When Mn2NiO3 (P-3m1, #164) (uniaxial [0001] strain of -1.6%) is calculated with DFT (PBEsol), the lattice constant a is 3.085 Å, the lattice constant c is 7.003 Å, the density is 6.229 g/cm³, the mean distance to the nearest neighbour is 2.102 Å, the shortest distance from O to its first shell of neighbours is 2.074 Å and the longest distance from O to its first shell of neighbours is 2.187 Å.

When ThTc2Si2 (I4/mmm, #139) is calculated with DFT (PBEsol), the density of states within about 0.2 eV of the Fermi level is 0.967 states/eV per atom.

We ran DFT (PBE) on PbSnSe2 (R-3m, #166) (remark: without LO-TO splitting) and found that its highest zone-center phonon is 136 cm⁻¹.

We ran DFT (PBEsol) on zinc-blende aluminum antimonide (remark: without LO-TO splitting) and found that its highest zone-center phonon is 312 cm⁻¹. Experimentally, it has a highest zone-centre phonon of 319 cm⁻¹ (infrared reststrahlen reflectivity).

When InGaAlSb3 (Imm2, #44) (uniaxial [001] strain of +1%) is calculated with PBE+D3, the volume is 31.8 Å³ per atom.

When Sc2GaAlS6 (R3, #146) is calculated with DFT (PBEsol), the electron effective mass is 1.05 electron masses.

We ran PET-OMAD-S+D3(BJ) (machine-learned potential) on InGaAlAs3 (Cm, #8) and found that its elastic Debye temperature is 284.4 K.

When WMo (Cmmm, #65) is calculated with r2SCAN meta-GGA (remark: doubtful: it includes the strain energy of another functional's geometry), the energy relative to the P4/mmm structure is 3.61 meV/atom.

We ran rev-vdW-DF2 on W2Se3Te (P3m1, #156) (under biaxial strain of +3% in the (0001) plane) and found that its volume is 22.8 Å³ per atom.

We ran HSE06 hybrid DFT on Ca2Bi2Se5 (P-3m1, #164) and found that its calculated band gap is 1.38 eV.

We ran PBE+D3(BJ) on SrZrC2I2 (Cm, #8) (under biaxial strain of +0.8% in the (001) plane) and found that its longest distance from Zr to its first shell of neighbours is 2.648 Å and its strain normal to the (001) plane is -0.446 %.

When ReSSe (P6_3mc, #186) is calculated with DFT (PBEsol), the density of states within about 0.2 eV of the Fermi level is 0.704 states/eV per atom.

When wurtzite gallium(III) nitride (P6_3mc, #186) is calculated with HSE06 hybrid DFT, the calculated band gap is 3.04 eV. Experimentally, it has a band gap of 3.44 eV (2H, direct).

We ran DFT (PBEsol) on SnGa2O4 (Ama2, #40) and found that its volume is 14.8 Å³ per atom.

When Hf6VSiC4 (P-6m2, #187) (using the Ti6VSiC4 cell parameters) is calculated with DFT (PBEsol), the density of states within about 0.4 eV of the Fermi level is 0.426 states/eV per atom, the spin polarisation near the Fermi level is 11.85 % and the largest spin moment on one atom is 0.612 μB.

We ran MACE-MPA-0 (machine-learned potential) on Hf5NbC2N4 (P-3m1, #164) and found that its shear modulus (Hill average) is 151.9 GPa, its Young's modulus (Hill average) is 385.9 GPa, its elastic constant C11 is 484.1 GPa, its elastic constant C12 is 177.8 GPa, its elastic constant C13 is 192.5 GPa and its elastic constant C33 is 426.8 GPa.